Calculated properties

[r2SCAN+rVV10] MgInAl (P4/nmm), (100) surface, 6.2 Å film (remark: doubtful): E_vac − EF = 3.95 eV
[r²SCAN] orthorhombic CuCNS (Cmc2_1): cell volume per atom = 16.9 Å³/atom; vs experimental value: CuCNS (Pbca): volume = 16.53 Å³/atom (diffraction)
[HSE] monoclinic ordered Sc0.625Al0.375N (P2/m), neutral V_Sc (site 2 of 4), 32-atom cell (remark: doubtful: the run may have ended in a false, metastable or unconverged electronic or spin state): calculated widest gap in the density of states around EF = 1.813 eV, total spin magnetic moment of the cell = 0.000 Bohr magnetons, largest single-site spin moment (m_max) = 0.005 Bohr magnetons
[EV93] (111)-oriented cubic Pu3Ga surface (Pm-3m), 7.7 Å film (remark: not the ground state): density of electronic states g(E) within roughly 0.2 eV on either side of the Fermi level = 3.030 states/eV per atom, spin polarization ratio near the Fermi energy = 83.12 %, largest single-site spin moment (m_max) = 5.729 Bohr magnetons
[SevenNet-0 (machine-learned potential)] orthorhombic ordered MgMo0.75W0.25N2 (Imm2): formation energy from the elements = -0.81 eV/atom
[PET-OMAD-S (machine-learned potential)] tetragonal MgZr3Ti2 (P4/mmm), neutral V_Ti, 24-atom cell, from the pure elements (remark: doubtful): defect formation enthalpy ΔHf = 1.90 eV
[PET-OMat-S (machine-learned potential)] chalcopyrite silver aluminum selenide (I-42d): elastic stiffness c44 = 22.34 GPa, VRH Poisson's ratio = 0.360, vL (polycrystal) = 3.923 km s⁻¹, transverse sound velocity vt of the polycrystalline aggregate = 1.835 km s⁻¹, elastic Debye temperature θD = 209.6 K
[r²SCAN] (001)-oriented monoclinic BeTlCl3 surface (C2/m), 10.5 Å film: ionization potential = 7.26 eV
[PBEsol+DMFT] tetragonal CrPt2Au (P4/mmm), Cu_Pt, 1 in 16: largest long-lived d-shell local moment in the paramagnetic state = 3.811 Bohr magnetons, largest equal-time local magnetic moment of any d shell = 3.989 Bohr magnetons
[r²SCAN] La7In (Fm-3m), Ga substituting for In, 1 in 4: energy of substitution = 0.37 eV
[HISS+SOC] (11-20)-oriented rhombohedral MgBiO3 surface (R-3), 5.6 Å film (remark: doubtful: it includes the strain energy of another functional's geometry): E_surf = 0.40 J m-2
[rMS-RPBEl] La2AgAu (Pmn21) (remark: doubtful: it includes the strain energy of another functional's geometry): ΔE_mix vs. Pnma LaAu and Pnma LaAg = -3.252 meV atom⁻¹
[GGA-PBEsol] tetragonal Cs2MoOF5 (I4mm) (remark: without LO-TO splitting): ω_max(Γ) = 936 1/cm
[r²SCAN] tetragonal MgTi2Sn (P4/mmm): density of electronic states g(E) within roughly 0.4 eV on either side of the Fermi level = 0.921 states/eV per atom
[GGA-PBEsol] In5N2PAs2 (Cm): density of electronic states g(E) within roughly 0.4 eV on either side of the Fermi level = 0.052 states/eV per atom
[GGA-PBEsol] (010)-oriented double perovskite In2MnNiO6 surface, 10.6 Å film: ionization potential = 5.53 eV
[r2SCAN+D3(BJ)-ATM] Na2PtS2 (Immm), (010) surface, 6.6 Å film: ionization potential = 4.86 eV
[HSE] ZrPdSn (Pnma), (100) surface, 13.0 Å film: E_vac − EF = 4.33 eV
[PBEsol+DMFT] orthorhombic TiSnS4 (Pnc2), Al_Sn, 1 in 4: largest long-lived d-shell local moment in the paramagnetic state = 0.000 Bohr magnetons, largest equal-time local magnetic moment of any d shell = 1.451 Bohr magnetons
[GGA-PBEsol] monoclinic Ga8Al4As2BiSb9 (Pm), close pair: calculated energy of the lowest unoccupied state relative to the highest occupied state = 0.000 eV
[r²SCAN] (10-10)-oriented rhombohedral MgTiN2 surface (R-3m), 6.1 Å film: E_vac − EF = 4.26 eV
[GFN1-xTB (tight binding)] 2H-tungsten disulfide, Sn_S, 1 in 16 (remark: doubtful: it relaxed to a cell whose proportions differ from the given one's by over 8%): calculated energy of the lowest unoccupied state relative to the highest occupied state = 0.000 eV
[r²SCAN] Pd6CoAl2 (Fmmm) (remark: doubtful: the run may have ended in a false, metastable or unconverged electronic or spin state): lattice constant a = 4.053 Å, unit-cell parameter b = 10.35 Å, lattice parameter c = 12.20 Å
[MACE-MPA-0 (machine-learned potential)] hexagonal Y3NiIn2Ga3 (P-62m): elastic stiffness c44 = 55.67 GPa, VRH Poisson's ratio = 0.304, vL (polycrystal) = 4.125 km s⁻¹, transverse sound velocity vt of the polycrystalline aggregate = 2.190 km s⁻¹, elastic Debye temperature θD = 261.0 K